Calculated properties

- B20 cobalt monosilicide in No. 198, +3.6% biaxial strain in the (001) plane: PBEsol calculated E_gap 0.00 eV
- platinum palladium silicide PtPdSi2 in No. 31, -2% biaxial strain in the (001) plane: BLYP calculated E_gap 0.00 eV
- NbSbTe5 in No. 6: PBEsol calculated E_gap 0.54 eV
- zinc blende scandium monophosphide: PBEsol calculated E_gap 1.51 eV; vs experiment: ScP (Fm-3m): band gap 1.1 eV (p to d gap)
- Cs4Ge3S3 in No. 42, at 1 GPa: revTPSS calculated E_gap 0.00 eV
- LaLuO3 in Pnma: HSE03 calculated E_gap 6.11 eV; vs experiment: optical gap 5.6 eV (at an unstated temperature, on a single crystal)
- strontium lanthanum gallate in No. 107, -1.5% biaxial strain in the (110) plane: HSE06@PBE calculated E_gap 5.24 eV
- Ge2MgO5Zr in No. 156, +1.5% biaxial strain in the (0001) plane: rVV10 calculated E_gap 0.89 eV
- Cd3S2Se in No. 5: PBE+D3(BJ) (remark: doubtful) calculated E_gap 0.58 eV
- layered perovskite distrontium titanate, -1% uniaxial strain along [100]: vdW-DF-cx calculated E_gap 2.01 eV; vs experiment: unstrained Sr2TiO4 (I4/mmm): band gap 3.52 eV (powder, 295 K, diffuse reflectance)
- spinel dimagnesium silicate, +2% uniaxial strain along [001]: HSE06@PBE calculated E_gap 6.79 eV; vs experiment: unstrained Mg2SiO4 (forsterite, Pnma): band gap 8.8 eV
- ordered HfS0.5Se1.5 in No. 164, P-3m1 order with 25% unlike pairs: LDA calculated E_gap 0.19 eV; vs experiment: HfS0.5Se1.5 (alloy, P-3m1): band gap 1.35 eV (300 K, optical absorption edge)
- AlB2GaN4 in No. 8: GW (G0W0@PBE) calculated E_gap 5.49 eV
- alpha-manganese monosulfide, +2.4% biaxial strain in the (001) plane: rev-vdW-DF2 (remark: not the ground state) calculated E_gap 0.00 eV
- indium monophosphide: TPSS calculated E_gap 0.59 eV; vs experiment: band gap 1.35 eV (sphalerite, at Γ)
- stannite Cu2GeTe4Zn, +2.4% biaxial strain in the (001) plane: r²SCAN calculated E_gap 0.00 eV
- strontium tin oxide in No. 148: PBE0@PBE calculated E_gap 5.20 eV; vs experiment: SrSnO3 (perovskite, Pnma): optical gap 4.06 eV
- cesium cadmium lead bromide Cs2CdPbBr6 in No. 123, +3% biaxial strain in the (100) plane: HSE06@PBE calculated E_gap 1.46 eV
- AlBIn2N4 in No. 156, at 8 GPa: HSE06@PBE calculated E_gap 1.91 eV
- ordered Hf0.375Zr0.625N in No. 187, +1.5% uniaxial strain along [0001], other dimensions held: LDA calculated E_gap 0.00 eV
- CaHfTa2O8 in P2: PBE calculated E_gap 4.05 eV
- titanium vanadium silicide Ti5V3Si8 in No. 65, +3% uniaxial strain along [001], other dimensions held: LDA calculated E_gap 0.00 eV
- Na2CO3 in C2/m, +1.2% biaxial strain in the (001) plane: PBE0@PBE calculated E_gap 6.43 eV
- C3GeTa4 in No. 215, +0.5% uniaxial strain along [001]: LDA calculated E_gap 0.00 eV
- lithium silver oxide Li3Ag5O4 in No. 12: HSE06 calculated E_gap 1.93 eV
- lithium gallium iridium oxide LiGaIr4O8 in No. 216: PBE calculated E_gap 0.26 eV
- rubidium lutetium selenide RbLuSe2 in No. 166: HSE06@PBE calculated E_gap 2.91 eV
- wurtzite AlAs in P63mc, on the lattice of GaAs: RPBE calculated E_gap 1.49 eV; vs experiment: unstrained AlAs (zinc blende, F-43m): band gap 2.2 eV (300 K)
- CaPbTi2O6 in I4mm: PBE calculated E_gap 2.15 eV
- CHfSeZr in No. 160, +1.2% biaxial strain in the (0001) plane: WC calculated E_gap 0.00 eV
- GeP2Pb in No. 156: B3PW91 (remark: doubtful: the step to a band edge, which was taken from another method's bands, may not hold here) calculated E_gap 0.99 eV
- Zr2Nb2WRe in C2/m: r²SCAN calculated E_gap 0.00 eV